Computed values

rev-vdW-DF2 predicts that TiZr2S3H3Br3 in Cm has an atomic volume of 17 Å³/atom.

rVV10 predicts that ZrAuBr6 in P-1 has an incompressibility of 25 GPa.

PBEsol+SOC predicts that Cu3Ir4 in R3 has a near-Fermi-level density of states (DOS, window half-width ≈ 0.2 eV) of 0.945 states/eV per atom.

HSE gives InGa2Al2N5 in Imm2 a calculated energy gap of 2.7 eV.

GFN1-xTB (tight binding) gives ordered Ga0.2Al0.8P in I-4 an atomic volume of 22 Å³/atom.

AM05 gives indium monoantimonide in Cmcm ((010) biaxial strain, ε = +2.4%) a near-Fermi-level density of states (DOS, window half-width ≈ 0.4 eV) of 0.441 states/eV per atom.

HSE gives Ga5InAs6 in Pmm2 (with the lattice vectors of InGa5P6) a calculated E_g^dir of 1.759 eV.

r²SCAN gives InGa2Al3Sb6 in Pmm2 (remark: without LO-TO splitting) a highest Γ-point phonon frequency of 328 cm-1.

DD-r²SCANH predicts that HgMg3Te2Se2 in Cmm2 has a calculated energy gap of 2.3 eV.

mBEEF predicts that CoKTe2 in R3m has a formation energy of -0.6 eV/atom.

GGA-PBEsol gives ordered Sr0.75Ca0.25O2 in P2 a Voigt–Reuss–Hill shear modulus of 35.05 GPa, a Hill Young's modulus E_H of 91.21 GPa, a maximum phonon frequency at Γ (simulation cell) of 887.5 cm-1, a SrO2–CaO2 mixing energy (C2/c endmembers as reference) of 9.890 meV atom⁻¹, a Voigt-Reuss-Hill Poisson ratio ν_VRH of 0.301 and a polycrystalline longitudinal sound velocity of 5.401 km s⁻¹.

HISS predicts that TiFePt2 in Fmmm has a near-Fermi-level density of states (DOS, window half-width ≈ 0.4 eV) of 0.290 states/eV per atom, a spin polarization near the Fermi level of -6.13 % and a largest on-site spin moment of 3.490 μB.

MACE-MPA-0 (machine-learned potential) predicts that trizirconium tetranitride in C2/m has a formation energy of -1.5 eV/atom.

GGA-PBEsol predicts that CdCu2SiSTeSe2 in Cm has a formation energy of -0.3 eV/atom.

DD-PBE0 gives K2MgH3F in Immm (at 3 GPa) a calculated energy gap of 6.5 eV.

GW (G₀W₀@HSE06) gives CaSbO2Cl in P21/m ((001) biaxial strain, ε = -2%) a calculated energy gap of 5.4 eV.

HSE gives NbLa2AsO8 in I-4m2 ((100) biaxial strain, ε = +2%) a calculated E_g^dir of 5.958 eV.

PET-OMAD-S (machine-learned potential) gives ordered Mg2Sn0.5Si0.5O4 in F-43m an atomic volume of 10 Å³/atom.

LDA predicts that lead hafnium oxide in R3c has an atomic volume of 14 Å³/atom. In experiments on PbHfO3 (Pbam), the volume is 14.10 Å³/atom (100 K, diffraction).

optB88-vdW gives AlPtMo5Nb in Pmm2 an atomic volume of 16 Å³/atom.

PBEsol+D3(BJ) predicts that Zn3HgCd2S6 in P3m1 has a calculated E_g^dir of 0.756 eV.

GGA-PBEsol gives Sr2BeP2 in Cmc21 a Debye temperature from elastic constants of 339.3 K.

GGA-PBEsol gives Nb2TiB6 in R-3m an atomic volume of 9 Å³/atom.

AM05 predicts that ordered Sr0.5Ca0.5Al2O4 in Pm has a CaAl2O4–SrAl2O4 mixing energy (P21/m endmembers as reference) of 7.362 meV atom⁻¹.